Simulation summary

[LDA] AlCoNb₂S₂ (Pm): computed band gap E_g = 0.00 eV
[WC] KNbO₃ (P4mm) (remark: doubtful): hole effective mass (harmonic mean over directions) = 1.458 m_0
[r²SCAN] CdMgO₃Zn (P3m1), biaxial ε_∥ = +2%, (11-20) plane: average electron effective mass = 0.23 m_0
[GLLB-SC] K2MgHfO4 (C2/m), +2% uniaxial strain along [001]: computed smallest direct gap = 7.140 eV
[PET-OMAD-S (machine-learned potential)] Pt2Ru2GeSi3 (Pm), +3% biaxial strain in the (001) plane, other dimensions held: strain energy per atom = 33.06 meV atom⁻¹, average in-plane stress (tensile positive) = 11.45 GPa
[rSCAN] Al₂GaP₃ (I-4m2): computed band gap E_g = 1.92 eV
[PET-OMat-S (machine-learned potential)] KTiAsCl2 (P-6m2): bulk modulus B = 33 GPa
[PW91] Fe₄LaP₁₂ (Im-3): electronic density of states near the Fermi level (within about 0.4 eV) = 0.310 states/eV per atom
[MACE-MPA-0 (machine-learned potential)] CdSn2O5 (Cmcm): E_f = -1.62 eV atom⁻¹
[r2SCAN+D3(BJ)] B2 LaTe (remark: doubtful: it includes the strain energy of another functional's geometry): E_f = -1.71 eV atom⁻¹ [experiment: LaTe (Fm-3m): formation enthalpy = -279.2 kJ/mol, or -1.447 eV/atom (298 K, Knudsen effusion mass spectrometry)]
[PBEsol] BC₂P (Pmm2): G_Hill = 261.8 GPa, Young's modulus (Voigt–Reuss–Hill average) = 588.9 GPa, isotropic Poisson ratio (VRH) = 0.125, H_V (empirical estimate) = 39.53 GPa, longitudinal sound speed in the polycrystalline material = 13.56 km s⁻¹, polycrystalline transverse sound velocity = 8.876 km s⁻¹
[WC] GaInSeTe (P2/m), at 3 GPa: electronic density of states near the Fermi level (within about 0.4 eV) = 0.368 states/eV per atom
[PBE] Sr2CuO3 (Immm), -2.4% biaxial strain in the (001) plane: unit-cell parameter a = 3.467 Å, unit-cell parameter b = 3.882 Å, c = 12.91 Å, density = 5.481 g/cm3, avg. NN distance r_NN = 2.166 Å, minimum first-shell distance around Cu = 1.941 Å [experiment: Sr2CuO3 (orthorhombic chain cuprate, Immm): a = 12.72, b = 3.904, c = 3.496 Å (powder X-ray diffraction, on the paper's own axes)]
[PBE] In₈S₆SeTe (Cm), biaxial ε_∥ = -1%, (010) plane: hole effective mass (harmonic mean over directions) = 0.810 m_0
[PBE] FeTaV (Amm2): net magnetization = 0.20 μ_B/atom
[PBE] HfSi₈Ti₇ (Pmmm), uniaxial strain ∥ [010]: -0.8%: electronic density of states near the Fermi level (within about 0.4 eV) = 0.585 states/eV per atom
[PBEsol] Ga4Te2SeS, sheet, +2% uniaxial strain along a shortest lattice vector: computed band gap E_g = 1.36 eV
[MS2] GaAl2NP2 (P3m1): computed smallest direct gap = 0.429 eV
[PBEsol] CuLaNi₄ (P-6m2), uniaxial strain ∥ [0001]: +1.5%: average Poisson strain = -0.452 %
[r²SCAN] HfO₄Si (Cmmm), biaxial ε_∥ = -1.2%, (001) plane: computed smallest direct gap = 2.457 eV
[SevenNet-l3i5+D3(BJ) (machine-learned potential)] AlGa₂N₆Sc₃ (Cm): volume per atom = 12.4 Å3/atom
[MACE-MPA-0+D3(BJ) (machine-learned potential)] H₄K₄NiPt (P4/mmm), uniaxial strain ∥ [110]: -3%: minimum optical phonon frequency ω_min at the Γ point (imaginary modes negative) = 31.74 1/cm
[PBEsol] Co₄Fe₅Mn (P4/mmm): largest atomic spin magnetic moment = 2.698 μ_B
[r²SCAN] HfO₈TiZr₂ (Cm): unit-cell parameter a = 11.12 Å, unit-cell parameter b = 3.956 Å, c = 7.886 Å, density = 5.497 g/cm3, avg. NN distance r_NN = 2.008 Å, conventional unit cell angle β = 110.8 deg
[PBEsol] CdMg₃O₈Zn₄ (Pm), uniaxial strain ∥ [001]: -1%: volume per atom = 12.3 Å3/atom
[r²SCAN] YBCO (YBa2Cu3O7), -0.5% biaxial strain in the (001) plane: volume per atom = 13.1 Å3/atom [experiment: unstrained YBa2Cu3O7 (Pmmm): volume = 13.30 Å³/atom (diffraction)]
[PET-OMat-S (machine-learned potential)] BiLaPt (F-43m), lattice parameters set to LuPtBi values: bulk modulus B = 146 GPa
[LDA] In3GaAl2Sb6 (Cm): computed band gap E_g = 0.00 eV
[revPBE] rock-salt ScS (Fm-3m): electronic density of states near the Fermi level (within about 0.2 eV) = 0.537 states/eV per atom, Fermi-surface average of v_F = 7.215 10⁵ m/s
[r²SCAN] AlO₄Ta (Cmc2₁): longest Al–neighbour distance in the first coordination sphere = 1.925 Å
[SevenNet-l3i5 (machine-learned potential)] N₃TaW₂ (P-3m1): elastic tensor component C44 = 42.27 GPa, isotropic Poisson ratio (VRH) = 0.365, longitudinal sound speed in the polycrystalline material = 4.635 km s⁻¹, polycrystalline transverse sound velocity = 2.138 km s⁻¹, Debye temperature from elastic wave velocities = 331.0 K
[PBE] BGaN₃Sc (P3m1), lattice parameters set to GaAlBN₃ values: avg. NN distance r_NN = 1.725 Å, mean distance d_avg of the 4 nearest atoms from the Sc site = 1.957 Å